Simulation summary

When tetragonal HfZr2TiO8 (I-42m, No. 121) (ε_biax = -3% in the (110) plane) is calculated with DFT-PBEsol, the lowest optical phonon at the zone centre (negative if imaginary) is 57.54 cm⁻¹. We ran MACE-MPA-0 (machine-learned potential) on hexagonal CoCuIn (P63/mmc, No. 194) and found that its lowest optical phonon at the zone centre (negative if imaginary) is -31.75 cm⁻¹. We ran SevenNet-0+D3(BJ) (machine-learned potential) on LuTaO4 (P21) and found that its lowest optical phonon at the zone centre (negative if imaginary) is 97.66 cm⁻¹. When FeNi2TeO6 (R3) is calculated with PET-OMat-S (machine-learned potential) (remark: not the ground state), the lowest optical phonon at the zone centre (negative if imaginary) is 145.7 cm⁻¹. We ran DFT-PBEsol on L12 Pd3Sn (Pm-3m) (+1% uniaxial strain along [111]) and found that its lowest optical phonon at the zone centre (negative if imaginary) is 108.6 cm⁻¹. Measurements on unstrained SiO2 (P41212) find an electronic permittivity of 2.2 (along c). Measurements on unstrained SiO2 (low-cristobalite, P41212) find a refractive index of 1.484 (at 589 nm, 298 K, synthetic, mean index, white light, immersion). Measurements on unstrained SiO2 (α-cristobalite, P41212) find a size of the birefringence of 0.003 (single crystal, average value for the natural mineral). When α-cristobalite SiO2 (P41212) (+3.6% biaxial strain in the (001) plane, other dimensions held) is calculated with DFT-PBEsol, the lowest optical phonon at the zone centre (negative if imaginary) is 28.32 cm⁻¹, the mean electronic relative permittivity is 2.170, the long-wavelength refractive index (mean over directions) is 1.473 and the birefringence (extraordinary less ordinary index) is -0.014. When trigonal Co2RuSi6 (P-3m1, No. 164) is calculated with PET-OMat-S (machine-learned potential), the lowest optical phonon at the zone centre (negative if imaginary) is 104.0 cm⁻¹. When an isolated sheet of WMoS4 is calculated with DFT-PBEsol, the lowest optical phonon at the zone centre (negative if imaginary) is 144.6 cm⁻¹. When orthorhombic InGaNSb (Pmm2, No. 25) is calculated with PBE+D3(BJ), the lowest optical phonon at the zone centre (negative if imaginary) is 55.34 cm⁻¹. We ran DFT-PBEsol on trigonal Mg3PSb (P3m1, No. 156) (external pressure of 6 GPa) and found that its lowest optical phonon at the zone centre (negative if imaginary) is 126.8 cm⁻¹. When Ga2PAs (P3m1) is calculated with DFT-PBEsol, the lowest optical phonon at the zone centre (negative if imaginary) is 65.05 cm⁻¹. When monoclinic Al6PAs2Sb3 (Pm, No. 6) is calculated with DFT-PBEsol, the lowest optical phonon at the zone centre (negative if imaginary) is 47.88 cm⁻¹.